Computed values

Calculations on Sc2FeCuCo4C2 in I4/mmm (at 4 GPa) with HSE06 yield an average volume per atom of 10.7 Å3/atom. Calculations on AgMg3Zn2 in Amm2 with r2SCAN yield an average volume per atom of 17.6 Å3/atom. With HSE06, we obtain for ordered Cd0.5Hg0.5O in P63/mmc an average volume per atom of 16.6 Å3/atom. Experimentally, Cd0.5Hg0.5O (C2/m) has a volume of 15.04 Å³/atom (diffraction). With r2SCAN, we obtain for W2Ru2CN in Pm an average volume per atom of 11.6 Å3/atom. Calculations on Ta4RuCo in I422 with SG4 yield an average volume per atom of 16.0 Å3/atom. Calculations on SnCuGe in F-43m with PBEsol yield an average volume per atom of 19.3 Å3/atom. With PBEsol, we obtain for SiS2 in Pna21 (biaxial ε_∥ = +0.75%, (001) plane) an average volume per atom of 21.8 Å3/atom. In experiments on unstrained SiS2 (I-42d), the volume is 21.34 Å³/atom (diffraction). With TM, we obtain for Rh2Ga2Ge in P-3m1 (remark: doubtful: the cell isn't fully relaxed) an average volume per atom of 15.4 Å3/atom. Calculations on V2CGe in P63/mmc with SOGGA11 yield an average volume per atom of 12.4 Å3/atom. With HSE12, we obtain for ScPd2Ga in P4/mmm an average volume per atom of 16.2 Å3/atom. Experimentally, ScPd2Ga (Fm-3m) has a volume of 15.97 Å³/atom (diffraction). Calculations on SrSnS3 in C2/m with HSEsol yield an average volume per atom of 23.7 Å3/atom. With r2SCAN, we obtain for Y2InCu3O6 in C2/m (at 4 GPa) an average volume per atom of 14.4 Å3/atom. Calculations on CuAuAg4 in C2/m with HISS yield an average volume per atom of 16.8 Å3/atom. Calculations on ordered Mg0.75Zn0.25O in C2/m (at 4.5 GPa) with PET-OMat-S (machine-learned potential) yield an average volume per atom of 9.5 Å3/atom. Calculations on GaAs in Cmc21 with PBEsol yield an average volume per atom of 22.6 Å3/atom. Experiment gives GaAs (F-43m) a volume of 22.59 Å³/atom (diffraction). Calculations on Ag2ScF5 in Immm (at 6 GPa) with r2SCAN+SOC yield an average volume per atom of 13.2 Å3/atom.